Ge2N2O (No. 36) | LDA | atomic volume 13.7 Å³/atom; vs experimental value: volume 13.68 Å³/atom (diffraction)